Computed values

r2SCAN gives Sr3TiAl2O9 (P-3m1) a computed energy band gap of 0.00 eV.

PBEsol+DMFT predicts that Al2MnGe (Cmcm) has a computed energy band gap of 0.00 eV.

PBEsol gives Cd3S2Te (Cm) (Cm order) (remark: doubtful: it relaxed to a cell whose proportions differ from the given one's by over 8%) a computed energy band gap of 0.43 eV.

SOGGA gives YMg2La (Fm-3m) a computed energy band gap of 0.00 eV.

HSEsol gives Al2Li3PdZr2 (P3m1) a computed energy band gap of 0.00 eV.

r²SCAN+D3(BJ)-ATM gives C4H9NO2S (P-1) a computed energy band gap of 4.69 eV.

HSE06 gives Pb2ScBiO6 (Fm-3m) (on the lattice of Ba2ScBiO6) a computed energy band gap of 3.40 eV.

PBEsol+SOC predicts that Mn2TiSe6 (P-3m1) has a computed energy band gap of 0.00 eV.

HSE06 gives MgHg3S4 (R3m) (+2.4% biaxial strain in the (0001) plane) a computed energy band gap of 0.88 eV.

r²SCAN-L predicts that NbP6O12 (R-3) (under biaxial strain of -1.2% in the (0001) plane) has a computed energy band gap of 0.00 eV.

In experiments on Pb3O4 (P42/mbc), the band gap is 2.1 eV (n-type). r2SCAN predicts that minium (Pb3O4) (uniaxially strained by -1.2% along [110]) has a computed energy band gap of 1.47 eV.

HSE06 predicts that IrY6S12 (R-3) has a computed energy band gap of 0.00 eV.

r2SCAN predicts that Ni3AuSn2Sb (Cm) has a computed energy band gap of 0.00 eV.

HSE06 predicts that Ca4Zn2As2BiSb (Cm) has a computed energy band gap of 0.96 eV.

DD-r²SCANH gives KNaBeGeCl6 (R3) (-2% biaxial strain in the (0001) plane) a computed energy band gap of 7.14 eV.

r²SCAN-L predicts that InY3Te6 (R3m) (at the lattice parameters of Bi3InTe6) has a computed energy band gap of 0.52 eV.

TASK predicts that CO2 (Pa-3) (at 6 GPa) has a computed energy band gap of 9.20 eV.

GW (G0W0 from r²SCAN) predicts that MnMoBr5 (C2/c) has a computed energy band gap of 2.63 eV.

r2SCAN predicts that Ni3Co3Ge2Si4 (Pm) (shear strain of +3.38% between the [100] and [010] directions) has a computed energy band gap of 0.00 eV.

r2SCAN predicts that Al5Cu3Ru (I-4m2) (uniaxially strained by +1.2% along [100]) has a computed energy band gap of 0.00 eV.

DD-r²SCANH predicts that Ge2H6O2S (Cmcm) (-0.75% uniaxial strain along [010]) has a computed energy band gap of 5.87 eV.

MS-PBEl predicts that Al6NiCu3Co2 (Pm) (uniaxially strained by +4.5% along [001]) has a computed energy band gap of 0.00 eV.

AM05 gives Pb2CdS3 (I4/mmm) (+1% biaxial strain in the (110) plane) a computed energy band gap of 0.23 eV.

r2SCAN gives CoPt2Cu2 (P-3m1) (-1.2% uniaxial strain along [0001]) a computed energy band gap of 0.00 eV.

HSE06 gives PtPdNb6 (Pm-3) a computed energy band gap of 0.00 eV.

HSE06@PBE gives ZrAl2BaO6 (P2_1/c) (+2.4% (001) biaxial strain, out-of-plane dimension fixed) a computed energy band gap of 5.64 eV.

r²SCAN0 gives Cu4CaSrO6 (P2_1/m) (remark: doubtful) a computed energy band gap of 1.04 eV.

HSE06 predicts that Al2Cr5CN2 (R-3m) (at the lattice parameters of Ti5Al2CN2) has a computed energy band gap of 0.00 eV.

PBEsol+U+SOC gives ScKSSe (R3m) a computed energy band gap of 1.22 eV.

HSE06@PBE predicts that K2GeF6 (P-3m1) has a computed energy band gap of 8.46 eV.

HSE06 predicts that In4SrBaO8 (Pm) (at 12 GPa) has a computed energy band gap of 3.95 eV.

When Bi2Se2Te (alloy, R-3m) is measured, the band gap is 0.25 eV (ARPES at 10-80 K). DD-r²SCANH predicts that tetradymite-type Bi2Se2Te has a computed energy band gap of 1.30 eV.